Ag2Rh3Zn intermetallic [P4/mmm]
functional: DFT-r2SCAN
remark: without LO-TO splitting
ω_max(Γ): 234 1/cm

HfNb2N [P4/nmm]
functional: DFT-PBEsol
remark: without LO-TO splitting
ω_max(Γ): 556 1/cm

YHCl2 [P6_3/mmc]
functional: HSE06+D3(BJ)
remark: without LO-TO splitting
ω_max(Γ): 1289 1/cm

SrAg2SiS3Se [P1], in the unit cell of BaAg2SiS3Se
functional: DFT-PBEsol
remark: without LO-TO splitting
ω_max(Γ): 494 1/cm

MoZn3 [P4/mmm]
functional: DFT (LDA)
remark: without LO-TO splitting
ω_max(Γ): 254 1/cm

BaCoSiO6 [P312], on the lattice of BaIrSiO6
functional: DFT-PBEsol
remark: without LO-TO splitting
ω_max(Γ): 668 1/cm

Cd3MgSTe3 [P3m1]
functional: DFT-PBEsol
remark: without LO-TO splitting
ω_max(Γ): 280 1/cm

Zr2Ag2GaAl intermetallic [P-6m2]
functional: MACE-MPA-0 (machine-learned potential)
remark: without LO-TO splitting
ω_max(Γ): 304 1/cm

antiperovskite Er3InN
functional: DFT-HSE06
remark: without LO-TO splitting
ω_max(Γ): 406 1/cm

ordered BaSe0.25Te0.75 [Pmmm], -2.4% (001) biaxial strain, out-of-plane dimension fixed
functional: DFT-r2SCAN
remark: without LO-TO splitting
ω_max(Γ): 127 1/cm

WNi3In2 intermetallic [P4/mmm]
functional: DFT-HSE06
remark: without LO-TO splitting
ω_max(Γ): 218 1/cm

MoZn2Al intermetallic [P4/mmm], sheared by +3% between the [100] and [001] axes
functional: DFT-r2SCAN
remark: without LO-TO splitting
ω_max(Γ): 343 1/cm

NiAs-type AlAs [P63/mmc], +2% uniaxial strain along [0001]
functional: DFT-PBEsol
remark: without LO-TO splitting
ω_max(Γ): 345 1/cm
expt.: unstrained AlAs (zinc blende, F-43m): highest zone-centre phonon 363 cm⁻¹ (Raman)

TlCuHfSe3 [Cmcm]
functional: DFT-PBEsol
remark: without LO-TO splitting
ω_max(Γ): 214 1/cm

SrLaAu2P2 [P-3m1], -2.4% uniaxial strain along [11-20]
functional: DFT-PBEsol
remark: without LO-TO splitting
ω_max(Γ): 275 1/cm

Mg3Cd [Fm-3m], on the lattice of Mg3Nd
functional: SevenNet-0 (machine-learned potential)
remark: without LO-TO splitting
ω_max(Γ): 158 1/cm